{"formula": "La3Pd2PtIn3", "sg": "P-62m", "xc": "DFT-r2SCAN", "computed band gap [eV]": 0.0}
{"formula": "Bi6SnTe10", "sg": "R-3m", "xc": "r2SCAN+rVV10", "hole mass (in the ab plane) [m_e]": 0.40, "hole mass (along c) [m_e]": 1.3}
{"formula": "CsNaMg2As2", "sg": "P4mm", "xc": "r2SCAN+rVV10", "hole mass (in the ab plane) [m_e]": 0.54, "hole mass (along c) [m_e]": 4.9}
{"formula": "K3La2ScS6", "sg": "C2/m", "xc": "r2SCAN+rVV10", "quadrupole coupling size (Sc) [MHz]": 1.18, "highest NQR line (Sc) [MHz]": 0.243}
{"formula": "La8Cu3O16", "sg": "P-1", "xc": "DFT-r2SCAN", "hole mass (along a) [m_e]": 1.3, "hole mass (at 2° from the normal to the ac plane) [m_e]": 2.3, "hole mass (at 3° from the normal to the ab plane) [m_e]": 6.8}
{"formula": "CaNiPdSi2", "sg": "I-4m2", "xc": "DFT-r2SCAN", "interband ε2 (0.5 eV)": 59, "interband ε2 (0.75 eV)": 46, "interband ε2 (1 eV)": 27, "interband ε2 (1.25 eV)": 19, "interband ε2 (1.5 eV)": 13, "interband ε2 (2 eV)": 8.5}
{"formula": "Ba2Cd2Sb3", "sg": "C2/m", "xc": "r2SCAN+rVV10", "formation energy [eV/atom]": -0.9}
{"formula": "Bi3In3S8", "sg": "R-3m", "xc": "r2SCAN+rVV10", "width of hyperbolic range [eV]": 0.00, "mean interband ε2 from 800 to 2500 nm": 3.5}
{"formula": "Sc4AgAu5", "sg": "P4/mmm", "xc": "DFT-r2SCAN", "mean Bader basin volume (Sc) [Å³]": 10.8, "mean Bader basin volume (Ag) [Å³]": 16.9, "mean Bader basin volume (Au) [Å³]": 25.8}
{"formula": "YBiI6", "sg": "C2", "xc": "r2SCAN+rVV10", "nearest neighbours (Y–I) [Å]": 3.03, "nearest neighbours (Bi–I) [Å]": 3.08}
{"formula": "In2PaTaO8", "sg": "Cmmm", "xc": "DFT-r2SCAN", "nearest neighbours (Ta–O) [Å]": 1.98, "nearest neighbours (Pa–O) [Å]": 2.10, "nearest neighbours (In–O) [Å]": 2.15}
{"formula": "Ag2Au5Al2", "sg": "C2/m", "xc": "DFT-r2SCAN", "field gradient Vzz (Ag) [×10²¹ V/m²]": 2.75, "field gradient's asymmetry (Ag)": 0.58, "field gradient Vzz (Al) [×10²¹ V/m²]": 1.79, "field gradient's asymmetry (Al)": 0.54, "quadrupole coupling size (Al) [MHz]": 6.36, "highest NQR line (Al) [MHz]": 1.81}
{"formula": "Zr2ON2", "sg": "P1", "xc": "DFT-r2SCAN", "electrons per atom (filled shells, Zr 4d)": 1.9, "band centre from the valence band top (filled shells, Zr 4d) [eV]": -3.16, "electrons per atom (filled shells, O 2p)": 4.9, "band centre from the valence band top (filled shells, O 2p) [eV]": -3.93, "electrons per atom (filled shells, N 2p)": 4.2, "band centre from the valence band top (filled shells, N 2p) [eV]": -2.06}
{"formula": "YCuAuSi2", "sg": "I-4m2", "xc": "DFT-r2SCAN", "plasma frequency [eV]": 4.66, "rms Fermi velocity [×10⁵ m/s]": 8.48, "resistivity times mean free path [×10⁻¹⁶ Ω m²]": 19.7, "lowest plasma frequency [eV]": 4.31, "highest plasma frequency [eV]": 4.83, "resistivity times mean free path along best axis [×10⁻¹⁶ Ω m²]": 19.5}
{"formula": "Sr2RhRuO6", "sg": "R-3", "xc": "DFT-r2SCAN", "elastic constant (C15) [GPa]": 4.2}
{"formula": "Fe2NiB", "sg": "I-4", "xc": "DFT-r2SCAN", "field gradient Vzz (Ni) [×10²¹ V/m²]": -1.89, "field gradient's asymmetry (Ni)": 0.46, "quadrupole coupling size (Ni) [MHz]": 7.39, "highest NQR line (Ni) [MHz]": 3.82, "field gradient Vzz (B) [×10²¹ V/m²]": 0.38, "field gradient's asymmetry (B)": 0.48}
{"formula": "C8H10O3", "sg": "P-1", "xc": "r2SCAN+rVV10", "electron mass (at 14° from [11−1]) [m_e]": 3.1, "electron mass (at 15° from [111]) [m_e]": 5.2, "electron mass (at 23° from [1−10]) [m_e]": 10}
{"formula": "BaSrTaN3", "sg": "C2/c", "xc": "DFT-r2SCAN", "energy above hull [meV/atom]": 56, "cohesive energy [eV/atom]": 5.64, "density [g/cm³]": 7.07, "formation energy with spin-orbit coupling [eV/atom]": -1.281}
{"formula": "erythrosiderite (K2FeCl5·H2O)", "xc": "r2SCAN+U", "mean Bader basin volume (K) [Å³]": 21.8, "mean Bader basin volume (Fe) [Å³]": 8.8, "mean Bader basin volume (O) [Å³]": 17.0, "mean Bader basin volume (H) [Å³]": 2.0, "mean Bader basin volume (Cl) [Å³]": 32.3}
{"formula": "C5H9NO4", "sg": "Ibam", "xc": "r2SCAN+rVV10", "electrons per atom (filled shells, C 2p)": 2.5, "band centre from the valence band top (filled shells, C 2p) [eV]": -4.32, "electrons per atom (filled shells, H 1s)": 0.5, "band centre from the valence band top (filled shells, H 1s) [eV]": -5.79, "electrons per atom (filled shells, O 2p)": 4.7, "band centre from the valence band top (filled shells, O 2p) [eV]": -2.77}
{"formula": "Pd7SnSi2", "sg": "I4/mmm", "xc": "DFT-r2SCAN", "states at the Fermi level [per eV per atom]": 0.30}
{"formula": "C13H13BrO3S", "sg": "P-1", "xc": "DFT-HSE06", "computed least direct gap [eV]": 4.39, "computed band gap with spin-orbit coupling [eV]": 4.37}
{"formula": "ScHf2Al9", "sg": "P4/mmm", "xc": "DFT-r2SCAN", "electrons per atom (filled shells, Sc 3d)": 2.2, "band centre from the Fermi level (filled shells, Sc 3d) [eV]": -2.30, "electrons per atom (filled shells, Hf 5d)": 3.6, "band centre from the Fermi level (filled shells, Hf 5d) [eV]": -2.93, "electrons per atom (filled shells, Al 3p)": 2.1, "band centre from the Fermi level (filled shells, Al 3p) [eV]": -4.10}
{"formula": "Y6IrI10", "sg": "P-1", "xc": "r2SCAN+rVV10", "electron effective mass [m_e]": 9.70}
{"formula": "Cs3RbTl2H6", "sg": "P-3m1", "xc": "r2SCAN+rVV10", "field gradient Vzz (Rb) [×10²¹ V/m²]": -1.28, "field gradient's asymmetry (Rb)": 0.00, "quadrupole coupling size (Rb) [MHz]": 4.14, "highest NQR line (Rb) [MHz]": 2.07, "field gradient Vzz (Tl) [×10²¹ V/m²]": -29.1, "field gradient's asymmetry (Tl)": 0.00}
{"formula": "NdCoSi3", "sg": "I4mm", "xc": "DFT-r2SCAN", "unscreened plasma energy of free electrons [eV]": 4.00, "least unscreened plasma energy over polarisations [eV]": 3.32, "lowest plasmon [eV]": 17.08, "sunlight absorbed by an opaque piece [%]": 43, "daylight through a 10 nm film [%]": 18, "width of hyperbolic range [eV]": 0.00}
{"formula": "V2Te3", "sg": "P2_1/m", "xc": "DFT-r2SCAN", "mean Bader basin volume (V) [Å³]": 12.2, "mean Bader basin volume (Te) [Å³]": 33.7}
{"formula": "LiFeO2 (lithium iron(III) oxide)", "sg": "Pna2_1", "xc": "r2SCAN+U", "largest spin moment within a sphere [μB]": 3.71, "mean spin splitting in the top 1 eV of filled states [eV]": 0.021, "mean spin splitting in the bottom 1 eV of empty states [eV]": 0.008, "best other order less best altermagnet [meV per magnetic atom]": 49, "experiment": "LiFeO2 (tetragonal, I41/amd): ordered moment 4.5 μB (for Fe, 77 K)"}
{"formula": "YB2C2", "sg": "P4/mbm", "xc": "DFT-r2SCAN", "shear modulus [GPa]": 131, "Young's modulus [GPa]": 318, "Poisson ratio": 0.21, "density [g/cm³]": 4.39, "hydrostatic bulk modulus [GPa]": 162, "universal anisotropy index": 0.99, "experiment": "shear modulus 87 GPa (polycrystal), Young's modulus 207 GPa (polycrystal), bulk modulus 116 GPa (polycrystal)"}
{"formula": "Y2Ni3IrP4", "sg": "P-4m2", "xc": "DFT-r2SCAN", "reflectance (450 nm) [%]": 51, "reflectance (550 nm) [%]": 50, "reflectance (633 nm) [%]": 48, "reflectance (650 nm) [%]": 47}
{"formula": "Sc2VAuN", "sg": "P4/mmm", "xc": "DFT-r2SCAN", "mean Bader basin volume (Sc) [Å³]": 10.4, "mean Bader basin volume (V) [Å³]": 12.7, "mean Bader basin volume (Au) [Å³]": 31.6, "mean Bader basin volume (N) [Å³]": 12.5}
{"formula": "Mn2CoPd9", "sg": "P4/mmm", "xc": "DFT-r2SCAN", "nearest neighbours (Co–Pd) [Å]": 2.72, "nearest neighbours (Pd–Pd) [Å]": 2.72, "nearest neighbours (Mn–Pd) [Å]": 2.74}